{"compound": "M-GdNbO4", "system": "Br replacing O (Br_O) (3-fold site), 1 in every 16 substituted", "method": "r²SCAN", "total spin magnetic moment of the cell [μB]": 29, "maximum local spin moment [μB]": 6.765}
{"compound": "HBiSe2O6", "space_group": "Cmc21", "method": "rVV10", "electron effective mass m* [m_0]": 0.86}
{"compound": "Mg4Pt2GaGe", "system": "slab model of the (11-20) surface, thickness ≈ 11 Å, indices referred to the ordered cell", "method": "r²SCAN", "WF [eV]": 4.3}
{"compound": "Mo8P5", "space_group": "#6", "system": "As replacing P (As_P) (site 3 of 5), 1 in every 10 substituted", "method": "HSE", "electronic DOS in a window of about ±0.4 eV centered on the Fermi energy [states/eV per atom]": 0.430}
{"compound": "CoCuSn6 (10-10) surface", "space_group": "#148", "system": "film thickness 7.0 Å", "method": "r²SCAN", "WF [eV]": 4.2}
{"compound": "SnTa2Te6", "space_group": "#2", "method": "r2SCAN+D3(BJ)", "electronic DOS in a window of about ±0.4 eV centered on the Fermi energy [states/eV per atom]": 0.474}
{"compound": "InGaN2", "space_group": "Pmc21", "method": "HSE12", "calculated minimum direct band gap [eV]": 2.012, "experiment": "In0.5Ga0.5N (alloy, wurtzite, P63mc): band gap = 1.75 eV (film, 295 K, optical absorption)"}
{"compound": "PbPdF4", "space_group": "#140", "system": "neutral vacant Pd site (Va_Pd), relative to the pure elements, supercell of 24 atoms", "method": "r2SCAN+rVV10", "E_f [eV]": 1.5}
{"compound": "ordered Zr0.5Ti1.5Ge", "space_group": "#107", "method": "HSE", "electronic DOS in a window of about ±0.4 eV centered on the Fermi energy [states/eV per atom]": 0.756}
{"compound": "Zr2PdAl2 (100) surface", "space_group": "#127", "system": "film thickness 9.7 Å", "method": "HSE", "electronic DOS in a window of about ±0.2 eV centered on the Fermi energy [states/eV per atom]": 0.345}
{"compound": "Cr4ZnGaS8", "space_group": "I-4m2", "method": "HSEsol", "maximum local spin moment [μB]": 3.004}
{"compound": "Fe2Al (0001) surface", "space_group": "#164", "system": "film thickness 5.1 Å", "method": "MACE-MPA-0 (machine-learned potential)", "surface formation energy [J m-2]": 2.4}
{"compound": "WAlO4", "space_group": "#12", "system": "Pt replacing Al (Pt_Al), 1 in every 8 substituted", "method": "GGA-PBEsol", "remark": "doubtful", "total spin magnetic moment of the cell [μB]": 0.332, "maximum local spin moment [μB]": 0.071}
{"compound": "LaRuIn (10-10) surface", "space_group": "#189", "system": "film thickness 19.3 Å", "method": "HISS", "calculated band gap E_g [eV]": 0.0}
{"compound": "Au4CuGa2 (110) surface", "space_group": "#55", "system": "film thickness 10.9 Å", "method": "HSE", "electronic DOS in a window of about ±0.2 eV centered on the Fermi energy [states/eV per atom]": 0.257}
{"compound": "Mg2Sc3Ag", "space_group": "#123", "method": "HSE12s", "compression modulus [GPa]": 60}